Calculated properties

Cu₄NpSi₂ in Cmmm | r²SCAN | largest atomic magnetic moment 3.59 Bohr magnetons | μ_0M_s 0.00 T | abs(P(E_F)) 0.0 % | energy change from FM to the most stable non-FM ordering -23.5 meV per magnetic atom
Gd₂I₂Sn in P3̄m1 | r²SCAN+rVV10 | largest atomic magnetic moment 7.10 Bohr magnetons | μ_0M_s 0.00 T | energy change from FM to the most stable non-FM ordering -16 meV per magnetic atom
Co4Zn3Ge3 in P-3m1 | r²SCAN | largest atomic magnetic moment 0.96 Bohr magnetons | μ_0M_s 0.23 T | abs(P(E_F)) 35 % | energy change from FM to the most stable non-FM ordering 6 meV per magnetic atom
Au₂Si₂U in I4/mmm | r²SCAN | largest atomic magnetic moment 2.59 Bohr magnetons | abs(P(E_F)) 34 %; vs experiment: ordered moment 0.9 μB (tetragonal ThCr2Si2 type, single crystal, for U, 2 K, single-crystal neutron diffraction with bulk magnetization)
CeRuSn in Pnma | r²SCAN (remark: the magnetic order is undecided) | largest atomic magnetic moment 0.74 Bohr magnetons | μ_0M_s 0.00 T | abs(P(E_F)) 0.0 % | energy change from FM to the most stable non-FM ordering -1 meV per magnetic atom; vs experiment: CeRuSn (monoclinic CeCoAl-type 3c superstructure, C2/m): saturation moment per atom 0.2367 μB (single crystal, along c, 1.8 K, vibrating sample magnetometry)
CsP₂Ru₂ in P4/mmm | r²SCAN+rVV10 | largest atomic magnetic moment 0.45 Bohr magnetons | μ_0M_s 0.00 T | abs(P(E_F)) 0.0 % | energy change from FM to the most stable non-FM ordering -7 meV per magnetic atom
BaNb2O3N in Pmm2 | r²SCAN | largest atomic magnetic moment 0.13 Bohr magnetons | μ_0M_s 0.00 T | abs(P(E_F)) 34 % | energy change from FM to the most stable non-FM ordering 13 meV per magnetic atom
Cl₂Cr in C2/m | r²SCAN+rVV10 | largest atomic magnetic moment 3.40 Bohr magnetons | μ_0M_s 0.00 T | energy change from FM to the most stable non-FM ordering -28 meV per magnetic atom; vs experiment: Cl2Cr (distorted rutile, Pnnm): ordered moment 3.86 μB (for Cr)